DFT results

DFT (PBE) run on CaMnAsBi [I4/mmm] finished: unit cell dimension a = 4.335 Å, unit-cell parameter c = 20.83 Å, ρ_calc = 6.429 g/cm^3, mean nearest-neighbour distance = 2.871 Å, shortest Ca nearest-neighbour distance = 3.296 Å, largest Ca–ligand distance in the first coordination shell = 3.408 Å
PBE+U run on monoclinic Ca₅Mn₄CO₁₃ [Pm] finished: unit cell dimension a = 8.682 Å, lattice parameter b = 3.683 Å, unit-cell parameter c = 8.845 Å, ∠(a, c) of the conventional cell = 91.90 deg
DFT (PBEsol) run on trigonal ordered Hg₀.₅Zn₀.₅Se [P3m1], -1.2% uniaxial strain along [1-100] finished: unit cell dimension a = 4.112 Å, unit-cell parameter c = 20.64 Å, ρ_calc = 6.925 g/cm^3, mean nearest-neighbour distance = 2.505 Å, shortest Zn nearest-neighbour distance = 2.428 Å, largest Zn–ligand distance in the first coordination shell = 2.502 Å
DFT (PBE) run on trigonal YGaAs₂ [P3m1], at 4 GPa finished: unit cell dimension a = 4.163 Å, unit-cell parameter c = 7.228 Å, ρ_calc = 4.722 g/cm^3, mean nearest-neighbour distance = 2.527 Å, mean distance d_avg of the 4 nearest atoms from the Y site = 2.714 Å
PBE+D3(BJ) run on orthorhombic Al₂Se₂ClBr [Pmm2] finished: unit cell dimension a = 3.530 Å, lattice parameter b = 5.172 Å, unit-cell parameter c = 7.412 Å, ρ_calc = 4.016 g/cm^3, mean nearest-neighbour distance = 2.463 Å, shortest Al nearest-neighbour distance = 2.385 Å
DFT (PBEsol) run on Na6ZnSn2 [C2/m] finished: unit cell dimension a = 9.976 Å, lattice parameter b = 5.433 Å, unit-cell parameter c = 9.234 Å, ρ_calc = 2.954 g/cm^3, mean nearest-neighbour distance = 2.965 Å, ∠(a, c) of the conventional cell = 98.07 deg; vs measured: a = 10.077, b = 5.473, c = 9.316 Å (single crystal, 293 K, single-crystal X-ray diffraction, on the paper's own axes)
DFT (PBEsol) run on SrMg₂ Laves phase (remark: doubtful: the k-mesh, or the interpolation on it, may be too coarse) finished: unit cell dimension a = 6.442 Å, unit-cell parameter c = 10.16 Å; vs measured: a = 6.426, c = 10.473 Å (C14)
DFT-LDA run on orthorhombic TiNiAl [Amm2] finished: unit cell dimension a = 7.808 Å, lattice parameter b = 4.927 Å, unit-cell parameter c = 8.256 Å, ρ_calc = 5.585 g/cm^3, mean nearest-neighbour distance = 2.449 Å
DFT (PBEsol) run on orthorhombic Ga₈PAs₆Sb [Pmm2], +1% biaxial strain in the (001) plane finished: unit cell dimension a = 8.138 Å, lattice parameter b = 8.142 Å, unit-cell parameter c = 5.617 Å, ρ_calc = 5.176 g/cm^3, mean nearest-neighbour distance = 2.445 Å, shortest Ga nearest-neighbour distance = 2.378 Å
r2SCAN meta-GGA run on hexagonal Ca₃Ag₃AsP₂ [P-62m], P-62m order with 67% unlike pairs finished: unit cell dimension a = 7.090 Å, unit-cell parameter c = 4.217 Å, ρ_calc = 5.252 g/cm^3, mean nearest-neighbour distance = 2.776 Å
r²SCAN+D3(BJ) run on monoclinic WMo₃STe₇ [Pm] finished: unit cell dimension a = 6.190 Å, lattice parameter b = 3.456 Å, unit-cell parameter c = 13.94 Å, ρ_calc = 7.784 g/cm^3, mean nearest-neighbour distance = 2.680 Å, ∠(a, c) of the conventional cell = 91.61 deg
DFT (PBEsol) run on monoclinic MnNbSi₂ [P2₁], +0.8% uniaxial strain along [010] finished: unit cell dimension a = 4.738 Å, lattice parameter b = 4.844 Å, unit-cell parameter c = 4.763 Å, ρ_calc = 6.202 g/cm^3, mean nearest-neighbour distance = 2.385 Å, shortest Mn nearest-neighbour distance = 2.289 Å
DFT-LDA run on WC-type molybdenum phosphide, -0.8% uniaxial strain along [0001] finished: unit cell dimension a = 3.207 Å, unit-cell parameter c = 3.136 Å, ρ_calc = 7.549 g/cm^3, mean nearest-neighbour distance = 2.426 Å, shortest P nearest-neighbour distance = 2.426 Å, largest P–ligand distance in the first coordination shell = 2.426 Å; vs measured: unstrained MoP (P-6m2): density = 7.271 g/cm³ (X-ray); unstrained MoP (hP2, P-6m2): a = 3.23 Å
DFT (PBEsol) run on AgWO3 [Pm-3m] finished: unit cell dimension a = 3.895 Å, ρ_calc = 9.545 g/cm^3, mean nearest-neighbour distance = 2.109 Å
r2SCAN meta-GGA run on hexagonal HfRhGe [P-62m], +2.25% biaxial strain in the (0001) plane finished: unit cell dimension a = 6.719 Å, unit-cell parameter c = 3.803 Å, ρ_calc = 11.86 g/cm^3, mean nearest-neighbour distance = 2.621 Å, shortest Ge nearest-neighbour distance = 2.540 Å, largest Ge–ligand distance in the first coordination shell = 2.829 Å; vs measured: unstrained HfRhGe (P-62m): a = 6.591, c = 3.882 Å (X-ray powder diffraction)
r2SCAN meta-GGA run on hexagonal V₂NbN₃ [P-6], +0.75% biaxial strain in the (0001) plane finished: unit cell dimension a = 5.046 Å, unit-cell parameter c = 2.777 Å, ρ_calc = 6.421 g/cm^3, mean nearest-neighbour distance = 1.967 Å, shortest Nb nearest-neighbour distance = 2.143 Å, largest Nb–ligand distance in the first coordination shell = 2.143 Å